First-principles data

tetragonal Hg<sub>2</sub>PoTe (space group P4/mmm), uniaxial strain ε = +2% along [110] | DFT-HSE06 | computed bandgap: 0.00 eV
PuAl3 (space group R-3m) | DFT-HSE06 (remark: not the ground state) | computed bandgap: 0.00 eV
monoclinic Al<sub>2</sub>Cd<sub>3</sub>P<sub>4</sub> (space group C2/c), lattice parameters set to Ca<sub>3</sub>Al<sub>2</sub>P<sub>4</sub> values | DFT-HSE06 | computed bandgap: 1.13 eV
tetragonal BaCu<sub>2</sub>GeSn (space group I4mm), biaxial ε<sub>∥</sub> = +1.2%, (001) plane | DFT-HSE06 | computed bandgap: 0.00 eV
Zr4Rh4SbAs3 (space group P-43m), -2.25% uniaxial strain along [001], other dimensions held | DFT-PBEsol | computed bandgap: 1.16 eV
Ag2HgBr2I2 (space group P1) | DSH | computed bandgap: 3.36 eV
tetragonal FeHf<sub>5</sub>Mo<sub>4</sub> (space group P4/mmm) | PBEsol+DMFT | computed bandgap: 0.00 eV
VNO2Cl6 (space group Cmmm) | HSE06+D3 | computed bandgap: 1.79 eV
ZrNi2Si2 (space group I4/mmm), -1% biaxial strain in the (001) plane | DFT-HSE06 | computed bandgap: 0.00 eV
monoclinic CaLa<sub>2</sub>P<sub>4</sub>Ti (space group P2/m), lattice parameters set to CaY<sub>2</sub>TiP<sub>4</sub> values | DFT-HSE06 | computed bandgap: 0.00 eV
tetragonal Cu<sub>4</sub>KS<sub>3</sub> (space group P4/mmm), (001) biaxial strain, ε<sub>∥</sub> = +2%, ε<sub>⊥</sub> = 0 | MS-PBEl | computed bandgap: 0.00 eV [expt.: unstrained Cu4KS3 (P4/mmm): band gap = 0 eV (metallic, no gap)]
Li2SrNb2O7 (space group I4/mmm) | GW (G₀W₀@r2SCAN) | computed bandgap: 3.03 eV
BaSrHfS4 (space group Cmmm), +1% biaxial strain in the (001) plane | DFT-PBEsol | computed bandgap: 0.60 eV
tetragonal C<sub>4</sub>H<sub>8</sub>I<sub>4</sub>Sn (space group P-42<sub>1</sub>c), under 6 GPa | r2SCAN+D3(BJ) | computed bandgap: 3.09 eV
orthorhombic CuSe<sub>2</sub>Sr (space group Cmcm), (001) biaxial strain, ε<sub>∥</sub> = +2.4%, ε<sub>⊥</sub> = 0 | DFT-HSE06 | computed bandgap: 0.00 eV
orthorhombic CdF<sub>6</sub>Sr<sub>2</sub> (space group Cmce) | evGW0@r2SCAN | computed bandgap: 8.36 eV